First-principles data

rutile-type ZrO2 (P42/mnm) | MACE-MPA-0 (machine-learned potential) | volume 13.3 A^3/atom; vs expt.: ZrO2 (P21/c): volume 11.73 Å³/atom (298 K, diffraction)
TaAu4Ag (No. 123) | PET-MAD-S 1.6 (machine-learned potential) | bulk modulus B 127 GPa
purple plague (AuAl2) | r²SCAN | density of states within about 0.4 eV of the Fermi energy 0.288 states/eV per atom | VRH shear modulus G 45.48 GPa | aggregate Young's modulus Y (VRH) 121.0 GPa | elastic tensor component C11 161.8 GPa | elastic tensor component C12 97.84 GPa | elastic tensor component C44 57.55 GPa
SrTiO3 (STO) (No. 38) | HSE | calculated band gap 3.40 eV; vs expt.: SrTiO3 (Pm-3m): band gap 3.2 eV (bulk)
La2ZrTiSi2 (No. 115) | rSCAN (remark: doubtful: it includes the strain energy of another functional's geometry) | E_f -0.63 eV/atom
M-fergusonite lutetium niobate | HSE | E_f -3.32 eV/atom
CaPd2GeSi (No. 107) | optB88-vdW | density of states within about 0.4 eV of the Fermi energy 0.521 states/eV per atom
antiperovskite Ca3SnO | HSE (remark: doubtful) | calculated band gap 0.45 eV
TaSbRh6 (No. 123), 1:1 superlattice | AM05 | density of states within about 0.4 eV of the Fermi energy 0.700 states/eV per atom
TiNbCo4 (F-43m), 1 + 1 superlattice | r²SCAN | D_calc 8.252 g/cc | mean nearest-neighbor separation 2.511 Å | unit-cell parameter a 6.717 Å | average bond length from Ti to its 16 closest atoms 2.816 Å | average bond length from Nb to its 16 closest atoms 2.816 Å
CoPdB2 (No. 14), 2:2 superlattice | GGA-PBEsol | D_calc 8.734 g/cc | mean nearest-neighbor separation 1.967 Å | unit-cell parameter a 6.176 Å | cell parameter along the b axis 4.046 Å | lattice constant c 5.690 Å | angle β between the conventional lattice vectors a and c 90.23 degrees
ZrTaC2 (No. 166), 1:1 superlattice | r2SCAN+rVV10 | volume 11.9 A^3/atom